Ni5Cu5Co2 [C2/m, monoclinic] / HSE06 / net magnetization: 0.66 μB per atom
Ni5Co2Mn [Cmmm, orthorhombic] / vdW-DF-C09 / net magnetization: 1.11 μB per atom
Mn13Fe3 [Amm2], +2.4% biaxial strain in the (100) plane / PBEsol (remark: doubtful) / net magnetization: 0.06 μB per atom
CrCs2ClBr5 [I4mm, tetragonal], ε_biax = -1.2% in the (001) plane / AM05 / net magnetization: 0.25 μB per atom
Nb4Mn3Fe [Pmmm], +0.8% biaxial strain in the (010) plane / PBEsol / net magnetization: 0.08 μB per atom
Bi2FeF8 [C2/m, monoclinic], +1.5% equibiaxial strain in (001), other strain components zero / r²SCAN / net magnetization: 0.36 μB per atom
GaCo2La [P63/mmc, hexagonal] / BEEF-vdW / net magnetization: 0.25 μB per atom
C4H12CuN2O4 [P21/c, monoclinic] / PBEsol+U+SOC / net magnetization: 0.04 μB per atom
Ga2AuRh4Fe [P4/mmm, tetragonal], ε_biax = -1.5% in the (001) plane / r²SCAN / net magnetization: 0.56 μB per atom
MnSbS2Br [C2/m] / PBEsol / net magnetization: 1.00 μB per atom
UAsTe [P4/nmm, tetragonal] / r²SCAN / net magnetization: 0.85 μB per atom [experiment: UAsTe (I4/mmm): saturation moment per atom 0.43 μB (magnetization)]
CrCo2PdN [P4/mmm], +2.4% uniaxial strain along [001] / PBEsol / net magnetization: 0.87 μB per atom
FeRb3H6 [Fm-3m, cubic] / N12 / net magnetization: 0.10 μB per atom
Mn2S3 [R-3c] / r²SCAN+SOC / net magnetization: 0.00 μB per atom
GdSn3 [P4/mmm], -1% uniaxial strain along [110] / PBEsol / net magnetization: 0.00 μB per atom
NiFe3Mn4 [I4/mmm, tetragonal] / HSE12s / net magnetization: 3.00 μB per atom
Co2CrGe [P4/mmm, tetragonal], at 4 gigapascals / PBEsol / net magnetization: 1.00 μB per atom
MnF3 [C2/c], spins up-up-down-down / HSE06 / net magnetization: 0.00 μB per atom
Co2NiPd [P21/m] / HSE12s (remark: doubtful: the run may have ended in a false, metastable or unconverged electronic or spin state) / net magnetization: 1.42 μB per atom
Ir5CoSi3 [I-4m2, tetragonal] / HSE06 (remark: doubtful) / net magnetization: 0.20 μB per atom
ZrRu5VN7 [R3m, rhombohedral], lattice fixed to that of VTi5ZrN7 / r²SCAN+rVV10 / net magnetization: 0.23 μB per atom
AlFeBi2O6 [P4/mmm, tetragonal] / HSEsol / net magnetization: 0.50 μB per atom
V2SnHf2Te10 [P-3m1, trigonal] / HSEsol / net magnetization: 0.23 μB per atom
BiMnCa2O6 [C2/m, monoclinic], uniaxial [010] strain of -1.6% / r²SCAN / net magnetization: 0.32 μB per atom
fluorite neptunium dioxide / HSEsol / net magnetization: 1.00 μB per atom
Co7Ag [Fm-3m] / LDA (VWN) / net magnetization: 1.43 μB per atom
CuSiF6 [R-3] / PBEsol / net magnetization: 0.12 μB per atom
CuCoIrW [F-43m, cubic], at 6 gigapascals / HSE06 / net magnetization: 0.27 μB per atom
Pd4CrTi [C2/m, monoclinic] / HLE17 (remark: not the ground state; doubtful) / net magnetization: 0.52 μB per atom
Pt2MnSe6 [C2/m, monoclinic], AFM stacking of FM (010) layers / HSE06 / net magnetization: 0.00 μB per atom
VW3Se6Te2 [P-6m2] / HSE06+D3(BJ) / net magnetization: 0.08 μB per atom
Cr3Ta3C2N4 [P3m1, trigonal] / MS-B86bl / net magnetization: 0.58 μB per atom